Computed values

TaW2N3 (R32), +3% biaxial strain in the (0001) plane / DFT-PBEsol / electronic DOS in a window of about ±0.2 eV centered on the Fermi energy 0.473 states/eV per atom / E_strain 38.02 meV per atom / mean in-plane normal stress in the tension-positive convention 18.83 GPa
PtTe (Fm-3m) / DFT-r2SCAN (remark: doubtful: it includes the strain energy of another functional's geometry) / formation energy -0.21 eV per atom
AlB2N3 (#8), +2.4% biaxial strain parallel to (001), zero out-of-plane strain / DFT (LDA) / hole eff. mass (directional harmonic avg.) 1.035 mₑ / E_strain 25.13 meV per atom / mean in-plane normal stress in the tension-positive convention 18.31 GPa
W2MoNbS8 (#156) / GFN1-xTB (tight binding) / electronic DOS in a window of about ±0.4 eV centered on the Fermi energy 0.252 states/eV per atom
HfWN2 (#174), +1.5% (0001) biaxial strain / DFT-PBEsol / average volume per atom 11.6 A^3/atom
CsPbCl2Br (P4/mmm), -3% uniaxial strain along [100] / revPBE / CBM effective mass 0.21 mₑ
ordered Sr0.5Ca0.5Ni2As2 (#12), under uniaxial strain of +3% in the [100] direction / DFT-PBEsol / average volume per atom 16.8 A^3/atom
ordered Ge0.25Si0.75O2 (#65) / DFT-r2SCAN / hole eff. mass (directional harmonic avg.) 1.267 mₑ
K2CdF2Br2 (#123) / rev-vdW-DF2 / hole eff. mass (directional harmonic avg.) 0.947 mₑ
PtNi3Si8 (#123) / DFT-PBE / average volume per atom 14.2 A^3/atom
tetragonal ZrO2 / DFT-PBEsol / ε(0) 50.0; vs experimental value: static permittivity = 26 (tetragonal, ceramic, 298 K, at 100 kHz)
Pb2TaSnO6 (#123) / DFT-PBE / average volume per atom 14.3 A^3/atom
CeZn5 (#191), -1.2% (11-20) biaxial strain / DFT-PBEsol / magnetic moment 0.08 μ_B/atom
MnNF (#31), under uniaxial strain of -1% in the [001] direction / DFT-PBEsol / magnetic moment 0.66 μ_B/atom
Ti3AlN (#221) / DFT-PBEsol / cell length a 4.091 angstrom / mass density 4.475 g/cm^3 / mean NN distance 2.215 angstrom / d_min(N–first shell) 2.046 angstrom / first-shell N bond distance (max.) 2.046 angstrom; vs experimental value: a = 4.112 Å (powder)
BaSrTiPbO6 (#216) / DFT-PBEsol / hole eff. mass (directional harmonic avg.) 1.112 mₑ